First-principles data

* RhCo<sub>3</sub>Ag<sub>3</sub>Pt (space group #115): r2SCAN magnetic moment per atom 0.93 Bohr magnetons per atom
* CrRhPtPd (space group #99), +1.5% (100) biaxial strain: PBEsol magnetic moment per atom 0.00 Bohr magnetons per atom
* MgMnCoPt (space group #215): HSE12 magnetic moment per atom 1.35 Bohr magnetons per atom
* KMnBiCl<sub>6</sub> (space group #149), AFM, alternating (0001) planes: BEEF-vdW magnetic moment per atom 0.00 Bohr magnetons per atom
* Pb<sub>2</sub>MnReO<sub>6</sub> (space group #225): LDA (remark: doubtful) magnetic moment per atom 0.20 Bohr magnetons per atom
* ScV<sub>2</sub>O<sub>6</sub> (space group #12): HSE06 magnetic moment per atom 0.11 Bohr magnetons per atom
* Cu<sub>2</sub>MnSiSSe<sub>3</sub> (space group #8): LMBJ magnetic moment per atom 0.62 Bohr magnetons per atom
* Ca<sub>2</sub>CuWO<sub>6</sub> (space group #12): r2SCAN magnetic moment per atom 0.10 Bohr magnetons per atom
* LaCoGe (space group #129): rVV10 magnetic moment per atom 0.15 Bohr magnetons per atom
* KMnVF<sub>6</sub> (space group #149), -1% (0001) biaxial strain: r2SCAN magnetic moment per atom 0.78 Bohr magnetons per atom
* Na2MoOCl5 (space group I4mm): r2SCAN magnetic moment per atom 0.11 Bohr magnetons per atom
* CrPd<sub>5</sub>Cu<sub>2</sub> (space group #139), with the lattice vectors of CrNi<sub>5</sub>Cu<sub>2</sub>: PBEsol magnetic moment per atom 0.25 Bohr magnetons per atom
* CrCoPt<sub>2</sub> (space group #123), +1.5% (001) biaxial strain: r2SCAN+SOC magnetic moment per atom 1.27 Bohr magnetons per atom
* FeCo<sub>2</sub>Pt<sub>3</sub> (space group #8): HSE06 magnetic moment per atom 1.41 Bohr magnetons per atom
* CsErS<sub>2</sub> (space group #194): PBEsol (remark: not the ground state) magnetic moment per atom 0.75 Bohr magnetons per atom
* Cs<sub>2</sub>RbCoO<sub>6</sub> (space group #225): rev-vdW-DF2 magnetic moment per atom 0.60 Bohr magnetons per atom
* Sm<sub>2</sub>CrMoO<sub>8</sub> (space group #119), +3% uniaxial strain parallel to [001]: HISS magnetic moment per atom 1.00 Bohr magnetons per atom
* TiFe<sub>2</sub>Ga (space group #225): LDA (VWN) magnetic moment per atom 0.22 Bohr magnetons per atom
* H<sub>6</sub>VO<sub>3</sub>F<sub>3</sub> (space group #160): AM05 magnetic moment per atom 0.15 Bohr magnetons per atom
* CoPd7Pt (space group Imm2), spins alternating (001) planes: PBEsol magnetic moment per atom 0.00 Bohr magnetons per atom
* CsFeO<sub>6</sub>I (space group #149), at 5 gigapascals: PBEsol+U magnetic moment per atom 0.44 Bohr magnetons per atom
* lead iron tantalate (Pb<sub>2</sub>FeTaO<sub>6</sub>) (space group #25), -1% uniaxial strain parallel to [001]: mBEEF (remark: not the ground state) magnetic moment per atom 0.50 Bohr magnetons per atom
* VNiCl4I2 (space group C2/m): r2SCAN+rVV10 magnetic moment per atom 0.38 Bohr magnetons per atom
* Co<sub>3</sub>Al (space group #123): HSE06 magnetic moment per atom 1.33 Bohr magnetons per atom
* Mn<sub>2</sub>CoSn (space group #216), at 15 gigapascals: LAK magnetic moment per atom 2.21 Bohr magnetons per atom; vs observed: Mn2CoSn (F-43m) at ambient pressure: saturation moment per atom = 0.745 μB (polycrystal, 5 K, SQUID)
* Nb2Co4Al3 (space group P-3m1): PBEsol magnetic moment per atom 0.34 Bohr magnetons per atom
* Au<sub>3</sub>Ag<sub>4</sub>Co<sub>2</sub>In<sub>3</sub> (space group #156): r2SCAN+rVV10 magnetic moment per atom 0.32 Bohr magnetons per atom
* KNp<sub>2</sub>Te<sub>6</sub> (space group #71): WC (remark: doubtful: the k-mesh, or the interpolation on it, may be too coarse) magnetic moment per atom 0.69 Bohr magnetons per atom
* CoBi<sub>2</sub>O<sub>6</sub> (space group #162): LAK magnetic moment per atom 0.34 Bohr magnetons per atom
* MgMnTeO<sub>6</sub> (space group #149), at 6 gigapascals: r2SCAN (remark: not the ground state) magnetic moment per atom 0.33 Bohr magnetons per atom
* Ti<sub>2</sub>Nb<sub>3</sub>CrN<sub>6</sub> (space group #156): OFR2 magnetic moment per atom 0.18 Bohr magnetons per atom
* VSb<sub>3</sub>Se<sub>8</sub> (space group #166): rev-vdW-DF2 magnetic moment per atom 0.09 Bohr magnetons per atom